With DFT-LDA, we obtain for HfVS4 (P-6m2) a magnetic moment of 0.1 μ_B/atom.

Calculations on Mn2SSe (P4mm) (ε_biax = +1.5% in the (001) plane) with rVV10 yield a magnetic moment of 0.0 μ_B/atom.

With MACE-MPA-0 (machine-learned potential), we obtain for CoPtSSe (P-6m2) (remark: not the ground state) a formation energy from the elements of 0.0 eV atom⁻¹.

Calculations on AgCuAl (Imm2) (at 1.5 gigapascals) with SCAN yield a density of states N(E) averaged over approximately E_F ± 0.2 eV of 0.213 states/eV per atom and a mean magnitude of the group velocity on the Fermi surface of 11.44 10⁵ m/s.

Calculations on Hg4Te3Se (P-43m) with DFT-LDA yield an average volume per atom of 32 Å³ per atom.

Calculations on VNbO4 (Cmmm) (-2.4% [100] uniaxial strain) with DFT (PBEsol) yield an average volume per atom of 11 Å³ per atom.

With DFT-LDA, we obtain for SrZrN2 (R-3m) (-2.4% (0001) biaxial strain, out-of-plane dimension fixed) a strain energy per atom of 23.78 meV per atom and an average in-plane stress (σ_xx + σ_yy)/2 (tensile > 0) of -11.47 GPa.

Calculations on AlGaN2 (P3m1) with DFT (PBEsol) yield a K_0 of 196 GPa.

With DFT (PBE), we obtain for Cd3S3O10 (P21) an electron band mass of 0.88 mₑ.

Calculations on Mo3ReS5Se3 (Pm) (-1.5% biaxial strain in the (001) plane) with GFN1-xTB (tight binding) (remark: doubtful: it relaxed to a cell whose proportions differ from the given one's by over 8%) yield a density of states N(E) averaged over approximately E_F ± 0.4 eV of 0.291 states/eV per atom, a strain energy per atom of 3.708 meV per atom and an average in-plane stress (σ_xx + σ_yy)/2 (tensile > 0) of -1.956 GPa.

With DFT (PBE), we obtain for HfTa3C4 (Pm-3m) an a of 4.516 Å, a mass density of 13.87 g/cm³, a ⟨d_NN⟩ of 2.258 Å, a min. C–1NN distance of 2.258 Å and a maximum first-shell C–neighbour separation r_max of 2.258 Å.

Calculations on Cd2SSe (P3m1) (-4.5% biaxial strain in the (0001) plane) with Stillinger-Weber (force field) yield an average volume per atom of 25 Å³ per atom.

Calculations on HgMnSSe (R3m) (same cell size and shape as CdMnSSe) with DFT (PBEsol) yield a ⟨d_NN⟩ of 2.584 Å and an average of the 6 shortest interatomic distances from the Hg site of 2.873 Å.

Calculations on a two-dimensional (2D) nanosheet of TaMoO4 with r2SCAN meta-GGA yield a work function φ of 7.5 eV.

Calculations on CrVO4-type PVO4 (Cmcm) (-1.2% uniaxial strain along [100]) with PET-OMat-S (machine-learned potential) (remark: not the ground state) yield a strain energy per atom of 1.082 meV per atom and a uniaxial normal stress (compression negative) of -2.551 GPa.

With AM05, we obtain for AuSbAsBr (R3m) a formation energy from the elements of 0.1 eV atom⁻¹.

Calculations on Hf2GeO6 (P-3m1) with DFT (PBE) yield a hole effective mass (harmonic mean over directions) of 0.967 mₑ.

With PBE0@PBE, we obtain for Rb2LuAgI6 (Fm-3m) (same cell size and shape as K2LuAgI6) a theoretical band gap E_g of 4.0 eV.

With r2SCAN meta-GGA, we obtain for RuGe (Pnma) a mass density of 9.795 g/cm³, a ⟨d_NN⟩ of 2.496 Å, an a of 5.930 Å, a unit cell dimension b of 3.074 Å, a c lattice constant of 6.461 Å and an average of the 10 shortest interatomic distances from the Ru site of 2.716 Å.

With SevenNet-0 (machine-learned potential), we obtain for CdScInO4 (R3m) (+1.5% [0001] uniaxial strain) an average volume per atom of 14 Å³ per atom.

Calculations on Ti3Ir3GeSi2 (P-62m) with PET-OMat-S (machine-learned potential) yield a shear modulus (VRH average) of 81.18 GPa, a Hill-averaged Young's modulus of 214.5 GPa, an elastic stiffness c11 of 328.9 GPa, an elastic stiffness c12 of 152.3 GPa, an elastic stiffness c13 of 149.0 GPa and an elastic stiffness c33 of 254.5 GPa.

With PET-MAD-S 1.6 (machine-learned potential), we obtain for tungsten trisulfide (P-421m) (remark: doubtful) an average volume per atom of 33 Å³ per atom.

Calculations on wurtzite ZnTe (P63mc) (-3% uniaxial strain along [0001]) with DFT (PBE) yield an average volume per atom of 29 Å³ per atom. When unstrained ZnTe (P63mc) is measured, the volume is 27.59 Å³/atom (diffraction).

Calculations on rock-salt GaN (Fm-3m) with HSE06@PBE yield a theoretical band gap E_g of 1.4 eV. Experiment gives GaN (hexagonal, P63mc) a band gap of 3.44 eV (298 K).

With DFT (PBE), we obtain for HfTa3Si4 (Pm) a mass density of 10.90 g/cm³, a ⟨d_NN⟩ of 2.531 Å, an a of 5.055 Å, a unit cell dimension b of 3.827 Å, a c lattice constant of 6.563 Å and a β (conventional cell) of 90.55 deg.

Calculations on Cd3ZnSe4 (Pm) (at 8 gigapascals) with Stillinger-Weber (force field) yield an average volume per atom of 23 Å³ per atom.

With DFT-LDA, we obtain for Mo2C (Pbcn) (at 5 GPa) an a of 4.668 Å, a unit cell dimension b of 5.937 Å, a c lattice constant of 5.123 Å, a mass density of 9.540 g/cm³, a ⟨d_NN⟩ of 2.067 Å and a min. C–1NN distance of 2.067 Å. When Mo2C (Pbcn) is measured, a = 4.731 Å (powder XRD, on the paper's own axes). When Mo2C (orthorhombic, Pbcn) at ambient pressure is measured, the density is 9.18 g/cm³ (298 K).

With DFT (PBEsol), we obtain for Mo6SnS8 (R-3) (+1.6% axial strain along [0001] at fixed cross-section) a ⟨d_NN⟩ of 2.426 Å, a min. Mo–1NN distance of 2.385 Å and a maximum first-shell Mo–neighbour separation r_max of 2.759 Å.

Calculations on Pb2SnTiO6 (P4/mmm) with SevenNet-0+D3(BJ) (machine-learned potential) yield a formation energy from the elements of -1.9 eV atom⁻¹.

Calculations on YNi2Al3 (P6/mmm) with LDA (VWN) yield a theoretical band gap E_g of 0.0 eV.

With SCAN, we obtain for PbCaZr2O6 (P4/mmm) an electron band mass of 0.70 mₑ.

With r2SCAN meta-GGA, we obtain for Mg2Co2Ta2O9 (P-3c1) a magnetic moment of 0.4 μ_B/atom.